Computed values

| Compound | Space group | Case | Theory | Remark | Result | measured |
|---|---|---|---|---|---|---|
| intermetallic TiV3 | Fm-3m | - | DFT (PBE) | - | net magnetization 0.0 μ_B/atom | - |
| Li7Ni2Rh5B4 | Cmmm | - | r2SCAN meta-GGA | - | ρ_calc 5.70 g/cm3; energy above the lowest-energy combination of other phases 7 meV atom⁻¹; crystal binding energy relative to isolated atoms 4.41 eV atom⁻¹; electronic DOS g(E_F) 0.19 per eV per atom | - |
| RbBa2Nb3O10 | Cmcm | - | evGW0 from r²SCAN | - | minimum vertical QP gap in eigenvalue-only self-consistent GW with fixed W (evGW0) 3.32 eV | - |
| BiFeO4 (bismuth iron oxide) | P2_12_12 | - | r²SCAN+U | - | volume per atom 12 Å³ per atom | - |
| Al2 Bi3 Br7 I2 Te3 | Cm | - | r²SCAN+D4 | - | volume per atom 38 Å³ per atom | - |
| H12 Mn1 O12 V3 | Pc | - | r²SCAN+U+rVV10 | - | volume per atom 8 Å³ per atom | - |
| Ag3Ta4O12 (silver tantalum oxide) | Im-3 | - | r2SCAN meta-GGA | - | maximum on-site magnetic moment 0.18 μB; magnetic polarization J 0.05 T; Fermi-level spin polarization magnitude 100 %; energy of the lowest non-ferromagnetic order relative to the ferromagnetic state 2 meV per magnetic atom | - |
| intermetallic Ba2Pt | R-3m | - | r²SCAN+rVV10 | - | ρ_calc 5.86 g/cm3; energy above the lowest-energy combination of other phases -30 meV atom⁻¹; crystal binding energy relative to isolated atoms 4.19 eV atom⁻¹; electronic DOS g(E_F) 0.44 per eV per atom | - |
| TlCuMnTe2 (thallium copper manganese telluride) | Cc | - | r2SCAN meta-GGA | - | formation enthalpy -0.4 eV atom⁻¹ | - |
| Tl2TiCl5 (thallium titanium chloride) | P4/mmm | - | r²SCAN linear response | - | energy width of the spin-wave dispersion from a linear-response (LR) calculation 37 meV; Curie-Weiss temperature from linear response -70 K; magnon velocity from linear response 26.6 km/s | - |
| YAuO2 | P63/mmc | - | HSE06 hybrid DFT | - | net magnetization 0.0 μ_B/atom | - |
| Rb3PbSc2O4 (rubidium lead scandium oxide) | P1 | - | r²SCAN+rVV10 | - | volume per atom 26 Å³ per atom | - |
| LiCr3O8 (lithium chromium oxide) | Pnnm | - | r²SCAN+U+rVV10 | - | volume per atom 11 Å³ per atom | - |
| Mn5Ni4Be2Sb (manganese nickel beryllium antimonide) | P4/mmm | - | r²SCAN+rVV10 | the magnetic order is undecided | net magnetization 0.0 μ_B/atom | - |
| intermetallic CaPt5Sn | R-3m | - | r2SCAN meta-GGA | - | net magnetization 0.0 μ_B/atom | - |
| intermetallic LiMnPd2 | Fm-3m | - | r2SCAN meta-GGA | - | formation enthalpy -0.5 eV atom⁻¹ | - |
| rock-salt scandium antimonide | Fm-3m | - | the RPA on formation and cohesion (on PBE's orbitals) | - | RPA energy of formation ΔE_f -1.05 eV atom⁻¹; RPA atomization energy per atom 4.23 eV atom⁻¹ | formation enthalpy -224 kJ/mol, or -1.161 eV/atom (298 K, direct synthesis calorimetry), cohesive energy 774 kJ/mol, or 4.01 eV per atom (heats of formation) |
| CsAuS3 (cesium gold sulfide) | P2_1/m | - | r²SCAN+rVV10 | - | shear modulus G 8 GPa; Young's modulus (Y) 21 GPa | - |
| Cu2PdCl4 (copper palladium chloride) | P1 | spin-unpolarized | HSEsol | - | volume per atom 21 Å³ per atom | - |
| BiBeCl5 (bismuth beryllium chloride) | C2/m | - | r²SCAN+rVV10 | - | formation enthalpy -1.4 eV atom⁻¹ | - |
| AgPaO3 (silver protactinium oxide) | I4_1/amd | - | DFT (PBE) | - | calculated band gap 1.1 eV | - |
| NaLi4F5 | C2/m | - | DFT (PBE) | - | net magnetization 0.0 μ_B/atom | - |
| HgO2 | C2/m | - | r²SCAN+rVV10 | - | net magnetization 0.0 μ_B/atom | - |
| V5ZnB4 (vanadium zinc boride) | P4/m | - | DFT (PBE) | - | shear modulus G 180.7 GPa; Young's modulus (Y) 432 GPa | - |